Computed values

(203̄) Ho₃Fe₂Ge₄ surface in C2/m; r2SCAN; workfunction: 3.68 eV
Sc3CO2 in C2/m; r2SCAN; net magnetic moment μ: 0.00 Bohr magnetons per atom
YMoO3 in Pnma, start: r²SCAN; spin-polarised G0W0@r2SCAN (with r2SCAN+U's spin-orbit coupling added); E_g (r²SCAN+G₀W₀+SOC): 2.42 eV; energy separation between spin-up and spin-down conduction band minima from single-shot GW on r2SCAN with SOC: 0.00 eV; spin-orbit-corrected offset of the lowest empty d level above E_C in single-shot GW starting from r2SCAN: 0.00 eV
Ca₃Ga₃N₅ in P1̄; the RPA on formation and cohesion (on r2SCAN's orbitals); atomisation energy per atom within the random phase approximation (RPA): 4.11 eV per atom; formation energy E_f at the RPA level: -0.771 eV per atom
FeCo₃Ge in R3m; r2SCAN (remark: the crystal is unstable); energy released in the reaction with solid sulfur: 1.42 eV per S atom
caesium hexachlorogermanate in Fm3̄m; HSE06; calculated E_g^dir: 3.46 eV
(031) PZT 75/25 surface in Pm; r2SCAN; specific surface energy: 0.97 J m-2
(001) Zr₂Zn surface in I4/mmm; r2SCAN; workfunction: 4.05 eV
LaCo₂Ga in Pmma; PBEsol+DMFT at 600 K with a fixed double counting, paramagnetic; band gap of the paramagnetic state from DMFT: 0.0 eV; DMFT mass enhancement 1/Z: 1.90; linear specific-heat coefficient γ (DMFT, per f.u.): 33.1 mJ/(mol K²); maximum instantaneous local moment along a single axis (DMFT): 1.56 μ_B; largest persistent on-site moment along one axis in the paramagnetic DMFT solution: 0.67 μ_B
Mg₆Ge₂Si in Immm; HSE06; calculated E_g^dir: 0.78 eV; calculated E_g^SOC: 0.48 eV
Fe₅CoGa₂ in Pbam; PBEsol; net magnetic moment μ: 1.63 Bohr magnetons per atom
(201) Sb₂TeS₂ surface in C2/m; r2SCAN+rVV10; specific surface energy: 0.20 J m-2
Ca₅Al₂Si₃O₁₄ in P1; HSE06; calculated E_g^dir: 5.83 eV
tetragonal pentamolybdenum trisilicide; r2SCAN; shear modulus: 131 GPa; elastic modulus: 337 GPa [measured: shear modulus 126 GPa (single crystal, average of single-crystal elastic constants), Young's modulus 323 GPa (single crystal, average of single-crystal elastic constants)]
(101̄2) wurtsalt ZnZrN₂ surface; r2SCAN; specific surface energy: 1.42 J m-2
AgSbTe in C2/m; r2SCAN+rVV10; E_form: -0.03 eV per atom
TiVN in P4/nmm; r2SCAN; bulk elastic modulus: 242 GPa
double perovskite Ca₂ScTaO₆; r2SCAN; bulk elastic modulus: 169 GPa
(0001) Ti₂In surface in P3̄m1; r2SCAN; specific surface energy: 1.69 J m-2
Tl₂VF₆ in I4/mmm; r2SCAN; shear modulus: 6 GPa; elastic modulus: 18 GPa
strontium copper tellurate in I4/m; r2SCAN+U+rVV10; ρ: 6.18 g/cm3; energy above the lowest-energy combination of other phases: -26 meV/atom
PrYO3 in Pnma; DD-r2SCANH (remark: 4f levels left out); DD-r²SCANH E_g(min. direct) − E_g(fundamental): 0.00 eV
(120) orthorhombic magnesium silicon nitride surface; r2SCAN+rVV10; specific surface energy: 2.49 J m-2
Tl2BaTe2 in P-3m1; r2SCAN+rVV10; E_form: -1.00 eV per atom
Nb₄AlC₂ in P6₃/mmc; r2SCAN, harmonic; softest optical mode frequency at the Γ point (r2SCAN, negative for an unstable mode): 55 cm⁻¹; max. phonon frequency at q = 0 (r2SCAN, without NAC): 626 cm⁻¹; min. cell-doubling phonon freq. (r2SCAN, imaginary as negative): 30 cm⁻¹; frequency of the most unstable phonon mode from r2SCAN (negative, or 0 if all modes are stable): 0 cm⁻¹; max. phonon freq. (r2SCAN): 647 cm⁻¹; r²SCAN mean phonon frequency: 329 cm⁻¹
Ga₂Si₂O₇ in C2/m; HSE06; calculated bandgap: 5.74 eV
Li₂ZnGeS₄ in I4̄2m; HSE06; calculated bandgap: 3.37 eV [measured: Li2ZnGeS4 (β, monoclinic, Pc): band gap 3.49 eV]
Zn3MnS4 in I-42m, (001) surface; r2SCAN+rVV10; specific surface energy: 0.89 J m-2
AgAsSe in Pnma; r2SCAN; ρ: 5.66 g/cm3; energy above the lowest-energy combination of other phases: 31 meV/atom; crystal binding energy relative to isolated atoms: 2.84 eV per atom; density of states at the Fermi level: 0.07 per eV per atom
tribarium phosphate in R3̄m; HSE06; mean atomic volume: 14.8 Å³/atom [measured: volume 14.64 Å³/atom (diffraction)]
FeGa₂Se₄ in P4̄2m; r2SCAN; largest atom-resolved magnetic moment: 3.31 μ_B; magnetisation μ_0M: 0.00 T; FM stabilisation energy against the most favourable competing order: -24 meV per magnetic atom
Mg₃ZnS₄ in Pmn2₁; r2SCAN; ρ: 2.53 g/cm3; energy above the lowest-energy combination of other phases: 26 meV/atom; crystal binding energy relative to isolated atoms: 3.78 eV per atom